Simulation summary

PET-MAD-S 1.6 (machine-learned potential) predicts that CdZnGa4O8 (R3m) has a modulus of rigidity (Hill average) of 58.20 GPa, an E_VRH of 157.6 GPa, a stiffness matrix element C11 of 278.6 GPa, a stiffness matrix element C12 of 138.1 GPa, a stiffness matrix element C13 of 124.0 GPa and a stiffness matrix element C33 of 291.2 GPa.

HSE06+D3 predicts that ZrS2 (P63mc) (+2.4% uniaxial strain along [0001]) has a calculated minimum direct band gap of 2.580 eV, a strain energy of 0.538 meV/atom and a stress along the uniaxial loading direction (positive for tension) of 0.422 GPa.

MACE-MPA-0 (machine-learned potential) predicts that Ta3Ru4Cu (Pmmm) (+4.5% uniaxial strain along [001], other dimensions held) has a strain energy of 33.04 meV/atom and a stress along the uniaxial loading direction (positive for tension) of 14.32 GPa.

r2SCAN+SOC predicts that shandite-type Ni3In2Se2 (at 8 GPa) has a calculated VBM–CBM gap of 0.00 eV.

PET-MAD-S 1.6 (machine-learned potential) predicts that RhPtZnCd (Pmmm, orthorhombic) has a volume per atom of 15.3 Å3/atom.

MACE-MPA-0 (machine-learned potential) predicts that Na2SrPbI6 (R3, rhombohedral) has a formation enthalpy of -1.36 eV atom⁻¹.

r2SCAN+SOC gives Hf2Ge (I4/mcm) (+0.5% uniaxial strain along [110]) a volume per atom of 19.2 Å3/atom.

r2SCAN predicts that Cu2TlAlS3Se (P1, triclinic) has a volume per atom of 21.0 Å3/atom.

vdW-DF2 gives HgF (I4/mmm) a lowest optical-branch frequency at the BZ center (negative for an imaginary mode) of 33.39 cm⁻¹.

BEEF-vdW predicts that Li3AsSe3S (Cm, monoclinic) (remark: doubtful) has an average electron effective mass of 0.94 m_0.

PBEsol predicts that W2Si3C5 (R3m, rhombohedral) has a formation enthalpy of 0.11 eV atom⁻¹.

r2SCAN predicts that CdSe (I4/m, tetragonal) has a volume per atom of 34.3 Å3/atom. In the lab, CdSe (P63mc) shows a volume of 28.05 Å³/atom (diffraction).

HSE06 predicts that MgZn2S3 (P3m1, trigonal) (-0.5% (0001) biaxial strain) has a calculated minimum direct band gap of 3.446 eV.

r2SCAN predicts that BNbO4 (I-4, tetragonal) (keeping the BVO4 lattice) has a lowest optical-branch frequency at the BZ center (negative for an imaginary mode) of 113.2 cm⁻¹.

r2SCAN+rVV10 gives Mn5SbTe2 (I4/mmm, tetragonal) (remark: doubtful: it relaxed to a cell whose proportions differ from the given one's by over 8%) a magnetization M of 2.51 μB/atom.

DD-r2SCANH predicts that Mg2V2O7 (P-1, triclinic) (-3% (010) biaxial strain) has a calculated minimum direct band gap of 5.434 eV.

evGW@r2SCAN predicts that ScBi3S6 (R-3, rhombohedral) has a calculated VBM–CBM gap of 2.51 eV.

r2SCAN gives ZnCdSn3O8 (Cm) (+1.5% uniaxial strain along [010]) a lowest optical-branch frequency at the BZ center (negative for an imaginary mode) of 97.82 cm⁻¹, a direction-averaged optical dielectric constant of 3.979 and a direction-averaged n(0) of 1.995.

PBEsol gives Cu3Rh (P63/mmc, hexagonal) a formation enthalpy of 0.07 eV atom⁻¹.

r2SCAN predicts that Pd3Ga (Pm-3m, cubic) has a calculated density of 11.02 g cm⁻³, a mean nearest-neighbour distance of 2.747 Å, a cell length a of 3.885 Å and an average Ga-site bond length (12 nearest neighbors) of 2.747 Å.

LDA gives Pd2AuCu (P4/mmm) (remark: doubtful: it includes the strain energy of another functional's geometry) a formation enthalpy of -0.06 eV atom⁻¹.

r2SCAN gives Y4Zr (I4/m) a phonon-limited basal-plane resistivity at 300 K of 95.65 μΩ-cm, a ρph(300 K) along c of 98.92 μΩ-cm, an electron-phonon coupling parameter of 0.626 and a mean free path of electrons at 300 K of 2.104 nm.

PET-OMAD-S (machine-learned potential) gives BiAlS3 (P21/m, monoclinic) a lowest optical-branch frequency at the BZ center (negative for an imaginary mode) of 41.40 cm⁻¹, a lattice thermal conductivity (κxx + κyy + κzz)/3 at 300 K of 3.150 W m⁻¹ K⁻¹ and an average lattice thermal conductivity of the isotopically pure crystal at 300 K of 3.156 W m⁻¹ K⁻¹.

RPA@r2SCAN gives ZrTiC (P-62m) a formation enthalpy of -0.38 eV atom⁻¹.

HSE06 gives RbKCd2As2 (P4mm) a calculated minimum direct band gap of 0.860 eV.

WC predicts that NaPtO6I (P312, trigonal) has a volume per atom of 13.5 Å3/atom.

PBEsol predicts that IrPtAl2 (P4/mmm, tetragonal) has a ΘD (elastic) of 389.1 K.

PBEsol predicts that NbTiGe (P-62m, hexagonal) has a modulus of rigidity (Hill average) of 83.89 GPa, an E_VRH of 216.6 GPa, a stiffness matrix element C11 of 277.9 GPa, a stiffness matrix element C12 of 114.2 GPa, a stiffness matrix element C13 of 132.2 GPa and a stiffness matrix element C33 of 243.9 GPa.

SOGGA11 predicts that Na2SrSiO4 (I-42m, tetragonal) (remark: doubtful: it relaxed to a cell whose proportions differ from the given one's by over 8%) has a lowest optical-branch frequency at the BZ center (negative for an imaginary mode) of 71.79 cm⁻¹.

PBEsol gives ordered Zr0.5Ti0.5O (P321, trigonal) a volume per atom of 11.4 Å3/atom.

PET-OMAD-S (machine-learned potential) gives Cu2Al3 (P-3m1, trigonal) a stiffness matrix element C44 of 40.50 GPa, a Poisson's ratio (Hill) of 0.314, a longitudinal sound velocity vl (polycrystalline) of 5.895 km/s, a speed of sound (shear waves, polycrystal) of 3.067 km/s and a ΘD (elastic) of 419.1 K.

vdW-DF-cx predicts that MgZnGa4O8 (R3m, rhombohedral) (remark: doubtful: it includes the strain energy of another functional's geometry) has a formation enthalpy of -2.09 eV atom⁻¹.